orthorhombic rubidium sodium titanium oxide (RbNaTiO$_{3}$) (space group Cmcm, #63); r²SCANh; calculated VBM–CBM gap 5.02 eV
hexagonal intermetallic SrPd$_{2}$In (space group P6$_{3}$/mmc, #194), -1% uniaxial strain along [11-20]; DFT-PBEsol; average volume per atom 22.9 Å³ per atom
C54-Si$_{2}$Ti, -1.2% uniaxial strain along [100]; DFT-r2SCAN (remark: without LO-TO splitting); top zone-centre optical mode 442 cm^-1
MgAg2SiS4 (space group P-42m); DFT (LDA); conduction-band effective mass 0.34 m_0
cubic potassium titanium ruthenium carbide (K$_{2}$TiRuC$_{6}$) (space group Fm$\bar{3}$m, #225); DFT-r2SCAN; mass density 3.586 g/cm^3; ⟨d$_{NN}$⟩ 2.208 angstrom; cell length a 8.214 angstrom; mean C-site bond distance (CN = 2) 2.053 angstrom
rhombohedral scandium indium nitride (ScInN$_{2}$) (space group R$\bar{3}$m, #166), at 10 GPa; DFT-PBEsol; lowest q = 0 optical phonon frequency ν$_{opt}$ (minus sign if imaginary) 153.7 cm^-1; direction-averaged lattice contribution to the thermal conductivity at 300 K 19.39 W/m-K; lattice thermal conductivity κ$_{⊥}$ (normal to c) at 300 K 20.27 W/m-K; c-axis lattice thermal conductivity at 300 K 17.63 W/m-K; average lattice thermal conductivity of the isotopically pure crystal at 300 K 19.42 W/m-K
tetragonal intermetallic Cu$_{3}$Sn (space group I4/mmm, #139), on the lattice of Cu3Ge; DFT-PBEsol; phonon-limited in-plane resistivity ρ$_{ab}$ at 300 K 3.172 μΩ-cm; ρ$_{ph}$(300 K) along c 3.598 μΩ-cm; λ 0.167; electron mean free path λ (300 K) 28.48 nm [measured: unstrained Cu3Sn (Cmcm): resistivity 8.93 μΩ cm (polycrystal, 295 K, van der Pauw)]
tetragonal intermetallic Nb$_{5}$In (space group P4/mmm, #123), +1.2% biaxial strain in the (001) plane; DFT-r2SCAN; strain along the (001) plane normal -1.153 %